DFT results

| Crystal | Space group | Case | Method | Remark | Result | experimental value |
|---|---|---|---|---|---|---|
| TiVC2 | P4/mmm | - | GGA-PBE | - | E_form -0.7 eV per atom | - |
| ZB InP | - | at 2 GPa | GGA-PBE | - | calculated energy gap 0.8 eV | InP (sphalerite, F-43m) at ambient pressure: band gap 1.35 eV (at Γ) |
| hexagonal TiB2 | - | - | PET-MAD-S 1.6 (machine-learned potential) | - | minimum optical phonon frequency ω_min at the Γ point (imaginary modes negative) 492.5 1/cm | - |
| TaRhCo2 | P4/mmm | - | r²SCAN | without LO-TO splitting | highest-frequency Γ mode without LO–TO splitting 265 1/cm | - |
| tantalum niobium carbide (TaNbC) | P3m1 | - | GGA-PBEsol | - | mass density 11.54 g/cc; mean NN distance 2.178 Å; unit-cell parameter a 3.103 Å; lattice constant c 4.937 Å; average distance from the C site to its 6 nearest neighbors 2.179 Å | - |
| rhombohedral Sb | R-3m | at 1 GPa | PET-OMat-S (machine-learned potential) | - | average volume per atom 31 Å³/atom | Sb (R-3m) at ambient pressure: volume 29.99 Å³/atom (78 K, diffraction) |
| hafnium ruthenium platinum silicide (HfRuPtSi2) | I-4m2 | - | r²SCAN | - | c33 383.4 GPa; c44 77.39 GPa; ħω_p (directional average) 5.037 eV; in-plane Drude plasma frequency 4.404 eV; c-axis Drude plasma frequency 6.110 eV; ρ0λ averaged over transport directions 13.49 10⁻¹⁶ Ω m² | - |
| intermetallic CsAu | Pm-3m | -2.4% biaxial strain in the (110) plane | GGA-PBEsol | - | mass density 7.926 g/cc; mean NN distance 3.507 Å; shortest Au–neighbor distance in the first coordination shell 3.507 Å; largest Au–ligand distance in the first coordination shell 3.602 Å; (110) out-of-plane strain 1.531 % | unstrained CsAu (CsCl type, Pm-3m): density 7.065 g/cm³ |
| LaI2 | Fm-3m | - | PET-MAD-S 1.6 (machine-learned potential) | - | average volume per atom 40 Å³/atom | LaI2 (I4/mmm): volume 35.81 Å³/atom (diffraction) |
| ferroelectric NaNO2 | - | +1% biaxial strain in the (010) plane, other dimensions held | r²SCAN | - | mean NN distance 1.560 Å; shortest Na–neighbor distance in the first coordination shell 2.440 Å | - |
| Li2CN2 | I4/mmm | -1.5% biaxial strain in the (001) plane | DFT-LDA | - | calculated energy gap 3.5 eV | - |
| intermetallic ScCuSn | F-43m | - | GGA-PBEsol | - | electronic density of states near the Fermi level (within about 0.2 eV) 0.171 states/eV per atom; mean magnitude of the group velocity on the Fermi surface 3.941 10⁵ m/s; Hill shear modulus 58.07 GPa; VRH Young's modulus 144.7 GPa; c11 169.8 GPa; c12 57.52 GPa | - |
| GaAlN2 | I-42d | - | DFT-LDA | doubtful: it includes the strain energy of another functional's geometry | E_form -1.3 eV per atom | - |
| wurtzite BP | - | - | GGA-PBE | doubtful: it includes the strain energy of another functional's geometry | energy relative to zinc blende 12.08 meV/atom | - |
| indium gallium antimonide (In3GaSb4) | P-43m | - | PET-OMAD-S (machine-learned potential) | - | longitudinal wave speed cL in a polycrystal 3.530 km s⁻¹; polycrystalline shear wave velocity 1.932 km s⁻¹; θD from elastic constants 200.0 K | - |
| intermetallic SrCa | P4/mmm | - | r²SCAN+rVV10 | doubtful: it includes the strain energy of another functional's geometry | ΔH_mix from the Fm-3m end members Ca and Sr 16.09 meV/atom | - |
| zinc-blende AlP | F-43m | +1.5% biaxial strain in the (001) plane | GGA-PBE | - | calculated direct band gap 2.838 eV | unstrained AlP (zincblende, F-43m): smallest direct gap 3.62 eV (300 K, excitonic gap, photoluminescence) |
| intermetallic AlCu | P4/nmm | on the lattice of TiCu | GGA-PBEsol | - | electronic density of states near the Fermi level (within about 0.2 eV) 0.298 states/eV per atom; mean magnitude of the group velocity on the Fermi surface 8.224 10⁵ m/s | - |
| thallium yttrium sulfide (TlYS2) | R-3m | - | PBEsol on HSE06 bands with spin–orbit coupling | - | μh (300 K, directional average) 99.67 cm²/Vs; hole mobility within the (001) plane at room temperature 77.43 cm²/Vs; c-axis hole mobility at room temperature 144.2 cm²/Vs | - |
| intermetallic SrIr2 | Fd-3m | - | DFT-LDA | - | electronic density of states near the Fermi level (within about 0.2 eV) 1.005 states/eV per atom | - |
| hexagonal close-packed Y | - | +1.5% biaxial strain in the (11-20) plane | GGA-PBEsol | - | resistivity ρ at 300 K 55 micro-ohm cm | unstrained Y (hcp, P63/mmc): resistivity 59.6 μΩ cm (298 K) |
| V3HfCN3 | P4mm | - | SevenNet-0 (machine-learned potential) | without LO-TO splitting | highest-frequency Γ mode without LO–TO splitting 557 1/cm | - |
| cubic NbC | - | - | GGA-PBEsol | - | average volume per atom 11 Å³/atom | volume 11.16 Å³/atom (diffraction) |
| wurtzite ZnSe | P63mc | - | GGA-PBEsol | - | c33 124.3 GPa; c44 23.41 GPa; νH 0.312; longitudinal wave speed cL in a polycrystal 4.391 km s⁻¹; polycrystalline shear wave velocity 2.295 km s⁻¹; θD from elastic constants 271.1 K | ZnSe (F-43m): longitudinal speed of sound 4.27 km/s (298 K), transverse speed of sound 2.46 km/s; ZnSe (cubic, F-43m): Debye temperature 270 K (single crystal); ZnSe (sphalerite, F-43m): Poisson's ratio 0.28 (CVD material) |